Computed values

Compound	Symmetry	Case	Theory	Result	experimental value
CrB-type NdGa	-	-2% (010) biaxial strain	PBE	a 4.451 Å; unit-cell parameter b 11.50 Å; cell parameter along the c axis 4.105 Å; crystal density 6.760 g cm⁻³; mean nearest-neighbour distance 2.873 Å; minimum distance from Ga to its nearest neighbors 2.604 Å	NdGa (Cmcm): a = 4.435, b = 11.23, c = 4.182 Å (diffraction, on the paper's own axes)
TeSe	P4/mmm	uniaxial [110] strain of -0.75%	PBEsol	a 4.190 Å; cell parameter along the c axis 2.981 Å; crystal density 6.555 g cm⁻³; mean nearest-neighbour distance 2.942 Å; minimum distance from Te to its nearest neighbors 2.942 Å; largest Te–ligand distance in the first coordination shell 2.984 Å	-
ordered Ge0.75Si0.25O2	R-3	-	PBEsol	a 6.523 Å; cell parameter along the c axis 8.167 Å; crystal density 6.190 g cm⁻³; mean nearest-neighbour distance 1.848 Å; minimum distance from Ge to its nearest neighbors 1.888 Å; largest Ge–ligand distance in the first coordination shell 1.954 Å	-
beryllium cadmium zinc telluride BeCd4Zn3Te8	Pm	+2% (100) biaxial strain	LDA	a 7.398 Å; unit-cell parameter b 4.405 Å; cell parameter along the c axis 14.58 Å; crystal density 5.857 g cm⁻³; mean nearest-neighbour distance 2.617 Å; minimum distance from Zn to its nearest neighbors 2.582 Å	-